DFT results

We ran r2SCAN+rVV10 on cesium thiocyanate (space group Pnma) and found that its K0 is 17 GPa. When it is measured, the bulk modulus is 13.2 GPa (adiabatic).

We ran r2SCAN+rVV10 on MgCuAs (space group P4/nmm) and found that its D_calc is 5.55 g/cm^3, its energy relative to competing phases is 14 meV/atom and its atomization energy per atom is 3.43 eV per atom.

When CuRhTeSe3 (space group Pm) is calculated with r²SCAN, the net magnetization is 0.00 Bohr magnetons per atom.

When RbKMnCl5 (space group P4/mmm) is calculated with r2SCAN+U, the D_calc is 2.48 g/cm^3 and the energy relative to competing phases is 17 meV/atom.

When Zr2FeH3 (space group P63/mmc) is calculated with r²SCAN, the enthalpy of formation is 0.30 eV per atom.

We ran r²SCAN on MgBeO2 (space group P-4m2) and found that its atomic volume is 9.2 Å³ per atom.

We ran r²SCAN on AlB2-type ScB2 (space group P6/mmm) and found that its G is 204 GPa and its E is 455 GPa. When ScB2 (P6/mmm) is measured, the Young's modulus is 480 GPa (experiment quoted from Levchenko et al.).

We ran r²SCAN on CaGa2Ge2 (space group I4/mmm) and found that its atomic volume is 21.2 Å³ per atom.

When LuBiF6 (space group Pmn21) is calculated with r²SCAN, the enthalpy of formation is -3.50 eV per atom.

We ran PBE force theorem on YCo5 (space group Cmmm) (transition: Curie) and found that its force-theorem Weiss temperature is 1294 K, its magnon bandwidth from the magnetic force theorem is 675 meV and its spin-wave stiffness D from the magnetic force theorem is 658 meV Å².

When RbTiCuAs2 (space group I-4m2) is calculated with r²SCAN, the D_calc is 4.77 g/cm^3, the energy relative to competing phases is -106 meV/atom and the atomization energy per atom is 3.77 eV per atom.

We ran r²SCAN on HfRuGe (space group Pnma) (without spin polarization) and found that its atomic volume is 16.4 Å³ per atom.

We ran r2SCAN+U on Ca2HfO4 (space group Pbam) and found that its D_calc is 5.84 g/cm^3 and its energy relative to competing phases is 3 meV/atom.

We ran r2SCAN+U on Fe3O2F4 (space group Amm2) and found that its atomic volume is 11.4 Å³ per atom.

When NaEuBO3 (space group P63/m) is calculated with r²SCAN, the D_calc is 5.22 g/cm^3, the energy relative to competing phases is 74 meV/atom and the atomization energy per atom is 5.64 eV per atom.

We ran HSE on BeHF (space group C2) and found that its theoretical energy gap is 7.26 eV.

When NaFePdF6 (space group P312) is calculated with r2SCAN+U, the D_calc is 4.09 g/cm^3 and the energy relative to competing phases is 31 meV/atom.

We ran r²SCAN on SrInCrO4 (space group Pnma) (remark: the magnetic order is undecided) and found that its largest site-resolved magnetic moment is 2.45 Bohr magnetons, its volume magnetization μ0M is 0.41 T and its magnetic energy difference ΔE = E_other − EFM (lowest-energy other order) is 0.0 meV per magnetic atom.

When NaLiBe3O4 (space group P-6m2) is calculated with r2SCAN+rVV10, the net magnetization is 0.00 Bohr magnetons per atom.

When SmFe4Al8 (space group I4/mmm) is calculated with r²SCAN, the atomic volume is 14.8 Å³ per atom.

We ran GGA-PBE on CaNiIn4 (space group Cmcm) and found that its net magnetization is 0.00 Bohr magnetons per atom.

When Y2Co2Ga (space group Immm) is calculated with r²SCAN, the energy difference ΔE = E(AFM) − E(FM) with both states in the same structure is 58.2 meV per magnetic atom, the change in ferromagnetic stabilization energy per 1% increase in volume is 1.61 meV per magnetic atom, the (V_↑↑ − V_↑↓)/V_↑↓ is 0.63 % and the ratio of local moment magnitudes in the ferromagnetic state to those in the antiferromagnetic state is 1.11.

When LiPaN2 (space group I41/amd) is calculated with r²SCAN, the enthalpy of formation is -1.61 eV per atom.

We ran r2SCAN+rVV10 on RaMnO2 (space group Cmcm) and found that its theoretical minimum direct energy gap is 0.37 eV.